With PET-MAD-S 1.6 (machine-learned potential), we obtain for BaMg2P2O8 [P-3] an elastic stiffness c44 of 22.36 GPa, a Poisson's ratio (Voigt–Reuss–Hill average) of 0.341, an aggregate compressional wave velocity V<sub>P</sub> of 5.820 km s⁻¹, a transverse elastic wave velocity in the polycrystal of 2.861 km s⁻¹ and a Θ<sub>D</sub> (elastic) of 385.4 K.
Calculations on Tl2Pb2S3 [C2/m] (+1% biaxial strain in the (001) plane) with HSE06 hybrid DFT yield a computed minimum vertical band gap of 1.312 eV.
Calculations on AgSn<sub>4</sub> [Ccce, #68] with DFT-LDA (remark: doubtful) yield a DOS near E<sub>F</sub> (about ±0.2 eV) of 0.474 states/eV per atom.
Calculations on MgIn2GeN4 [I-42m] with HSE06 hybrid DFT yield a cell length a of 4.831 angstrom, a unit-cell parameter c of 9.264 angstrom, a crystallographic density D<sub>x</sub> of 5.878 g/cm^3, an average nearest-neighbor distance of 1.972 angstrom, a shortest bond length from Ge to its first coordination sphere of 1.875 angstrom and a distance from Ge to its farthest first-shell neighbor of 1.875 angstrom.
Calculations on MgMoO4 [C2/c] with TASK yield a directionally averaged hole effective mass (harmonic mean) of 2.693 m_e.
With r2SCAN meta-GGA, we obtain for CaAs2O6 [C2/m] a directionally averaged hole effective mass (harmonic mean) of 2.218 m_e, a Hill-averaged shear modulus G<sub>H</sub> of 25.75 GPa, a Hill-averaged Young's modulus of 60.85 GPa, a Poisson's ratio (Voigt–Reuss–Hill average) of 0.181 and an aggregate compressional wave velocity V<sub>P</sub> of 4.291 km s⁻¹.
Calculations on S<sub>4</sub>Se<sub>3</sub>Zn<sub>7</sub> [R3m, #160] with r2SCAN meta-GGA (remark: without LO-TO splitting) yield a maximum zone-center phonon frequency (no LO-TO splitting) of 335 cm⁻¹.
With r2SCAN+D3(BJ)-ATM, we obtain for BaC<sub>4</sub>Sr [P-1, #2] (remark: doubtful: it includes the strain energy of another functional's geometry) a mixing enthalpy with respect to C2/c BaC<sub>2</sub> and C2/c SrC<sub>2</sub> of 1.049 meV/atom.
Calculations on Be<sub>2</sub>CdTe<sub>5</sub>Zn<sub>2</sub> [I-4m2, #119] with HSEsol yield a Θ<sub>D</sub> (elastic) of 244.8 K.
With HSE06 hybrid DFT, we obtain for KYS2 [P-3m1] (on the lattice of KBiS2) a computed energy gap of 3.6 eV. Experiment gives KYS2 (R-3m) a band gap of 4.01 eV (doped, band edge in photoluminescence excitation).
Calculations on Cd<sub>2</sub>I<sub>6</sub>Mn [P-31m, #162] with rVV10 yield a Hill-averaged shear modulus G<sub>H</sub> of 9.21 GPa, a Hill-averaged Young's modulus of 24.11 GPa, an elastic stiffness c11 of 44.00 GPa, an elastic stiffness c12 of 18.14 GPa, an elastic stiffness c13 of 11.47 GPa and an elastic stiffness c33 of 27.03 GPa.
With DFT (PBEsol), we obtain for BaAg2P4 [Fddd] an E<sub>form</sub> of -0.3 eV per atom.
Calculations on Ga<sub>3</sub>Pd<sub>2</sub>Sc<sub>3</sub>Si [P-62m, #189] with PBEsol+DMFT yield a maximum long-time d-shell magnetic moment in the paramagnetic phase of 0.000 μB, a maximum short-time (τ = 0) d-shell moment of 0.761 μB and a quasiparticle mass enhancement factor m*/m<sub>b</sub> of 1.003.
Calculations on Na<sub>5</sub>PS [P4/mmm, #123] with DFT (PBEsol) yield an average electron effective mass of 0.13 m_e.
With PET-MAD-S 1.6 (machine-learned potential), we obtain for La3CSn [Pm-3m] an E<sub>form</sub> of -0.6 eV per atom.
With DFT (PBEsol), we obtain for Ge<sub>2</sub>La<sub>2</sub>Se [R-3m, #166] (pressure: 8 GPa) (remark: without LO-TO splitting) a maximum zone-center phonon frequency (no LO-TO splitting) of 242 cm⁻¹.